Calculated properties

the (10-10) Fe2Mg surface (No. 194) (8.3 Å thick) was studied in PBEsol+DMFT, where its largest lasting moment of a d shell in the paramagnet equals 2.453 μB and its largest instantaneous moment of a d shell equals 2.651 μB.

The point defect Ir_Ta (3-fold site) in Ta4Ba5O15 (No. 164) (1-in-4 replacement) was studied in DFT (PBEsol) (remark: doubtful: differences from other cells or methods may come from unequal k-meshes, smearings or other settings), where its largest spin moment on one atom equals 0.786 μB.

Within r2SCAN meta-GGA, the point defect Zn_In in In2Rh3Mg (No. 164) (1-in-12 replacement) is found to have a lattice constant a of 4.467 Å, a lattice constant c of 5.450 Å, a mean distance from the doped site to its 8 nearest neighbours of 2.681 Å and a change in volume per atom of -1.101 %.

PdPt4Zr (No. 63) was studied in r2SCAN meta-GGA, where its lattice constant a equals 3.951 Å, its lattice constant b equals 11.96 Å, its lattice constant c equals 8.076 Å, its density equals 17.02 g/cm³, its mean distance to the nearest neighbour equals 2.794 Å and its shortest distance between two atoms equals 2.783 Å.

Within r²SCAN+rVV10, the point defect Cu_Mn in GaRh2Mn (No. 225) (1-in-8 replacement) is found to have a substitution energy of 1.0 eV.

Within DFT (PBEsol), the (001) surface of CsAuSe2S (C2/c) (7.0 Å film) is found to have an electron affinity of 3.3 eV.

Within HSE06 hybrid DFT, the point defect Cd_In (site 3 of 5) in GaIn5P2Sb4 (No. 1) (1-in-10 replacement) is found to have a density of states within about 0.4 eV of the Fermi level of 0.151 states/eV per atom.

Within DFT (PBEsol), AlB2-type VB2 (P6/mmm) is found to have a volume of 8 Å³ per atom. As measured, VB2 (P6/mmm) has a volume of 7.82 Å³/atom (diffraction).

Within r2SCAN meta-GGA, SnCa6SiO2 (No. 225) is found to have an energy of formation of -1.7 eV per atom.

the (101) Ir2RuW3 surface (No. 123) (8.0 Å thick) was studied in r2SCAN meta-GGA, where its surface energy equals 3.4 J/m².

the (110) Rh2HfLa surface (No. 123) (9.2 Å thick) was studied in PET-MAD-S 1.6 (machine-learned potential), where its surface energy equals 1.3 J/m².

the (100) Ga3V surface (No. 139) (3.7 Å thick) was studied in PBEsol+DMFT, where its largest lasting moment of a d shell in the paramagnet equals 2.951 μB and its largest instantaneous moment of a d shell equals 3.248 μB.

Within HSE06 hybrid DFT, the (100) surface of CoPt3 (I4/mmm) (7.6 Å film) is found to have a net moment of 0.8 μB per atom.

Within OFR2, a neutral Y vacancy in YSeF (Pnma) (24-atom cell) (remark: doubtful: the cell, or its vacuum, may be too small for this result) is found to have a calculated widest gap near the Fermi level of 1.017 eV and a calculated gap between filled and empty levels of 0.000 eV.

Within HSE06 hybrid DFT, Tl3Cs2IBr4 (No. 8) is found to have a mean distance from I to its 2 nearest neighbours of 3.397 Å and a mean distance from Br to its 2 nearest neighbours of 3.321 Å.

Within AM05, the (100) Pt2CoZr surface (No. 139) (3.9 Å thick) is found to have a work function of 4.0 eV.

Within PET-OMat-S (machine-learned potential), Sn3RuSr (No. 107) (remark: doubtful: the cell is unstable against strain in DFT) is found to have a shear modulus (Hill average) of 17.29 GPa, a Young's modulus (Hill average) of 47.28 GPa, an elastic constant C11 of 85.42 GPa, an elastic constant C12 of 38.88 GPa, an elastic constant C13 of 51.21 GPa and an elastic constant C33 of 82.14 GPa.

Within r2SCAN meta-GGA, MgCs2Br2Cl2 (No. 139) is found to have an energy of formation of -2.2 eV per atom.

Within r2SCAN meta-GGA, the (010) surface of Pd5Au2Zn2 (C2/m) (6.0 Å film) is found to have a density of states within about 0.2 eV of the Fermi level of 0.493 states/eV per atom.

The (10-10) surface of Zr8NO2 (P-3m1) (5.8 Å film) was studied in DFT (PBEsol), where its work function equals 3.2 eV.

A sheet of Ni5AlSe2 (I4/mmm) (1 layer) was studied in HSE06+D3(BJ), where its calculated band gap equals 0.0 eV.

Within MS0, the (0001) La2Se3 surface (No. 167) (9.8 Å thick) is found to have an electron affinity of 4.2 eV.

Within DFT-LDA, a freestanding sheet of ZrSnBr6 (No. 12) (number of layers: 1) is found to have a mean electron mass of 0.55 electron masses.

Within AM05, the neutral point defect V_Cu (site 2 of 2) in Al2CuY (No. 12) (36 atoms per supercell) is found to have a density of states within about 0.4 eV of the Fermi level of 0.557 states/eV per atom.

the (110) La6CN2 surface (No. 2) (9.2 Å thick) was studied in DFT (PBEsol), where its mean distance to the nearest neighbour equals 2.421 Å, its distance between the film's outermost nuclei equals 6.756 Å and its shortest distance between two atoms equals 2.325 Å.

Ca6AlFeO2 (Fm-3m) was studied in DFT (PBEsol), where its energy of formation equals -1.1 eV per atom.

Within DFT (PBEsol), the (11-20) RbCsO surface (No. 160) (10.3 Å thick) is found to have an ionization potential of 2.3 eV.

Within r2SCAN meta-GGA, the (100) AlIn4As5 surface (No. 82) (19.0 Å thick) is found to have an electron affinity of 3.7 eV.

The neutral point defect V_Zn in AlCr3Zn2Se8 (No. 166) (28 atoms per supercell, pure elements as reference) was studied in r2SCAN meta-GGA, where its defect formation energy equals 2.7 eV.

Within DFT-LDA, W substituting for Cu in SrCuO2 (Cmcm) (12.5% W) is found to have a density of states within about 0.4 eV of the Fermi level of 0.216 states/eV per atom.

Within DFT-LDA, Ca8As5S (I-4) is found to have a density of states within about 0.4 eV of the Fermi level of 0.486 states/eV per atom.

The point defect In_Ge in NiCaGe (No. 129) (1-in-8 replacement) was studied in r2SCAN meta-GGA, where its density of states within about 0.4 eV of the Fermi level equals 0.652 states/eV per atom.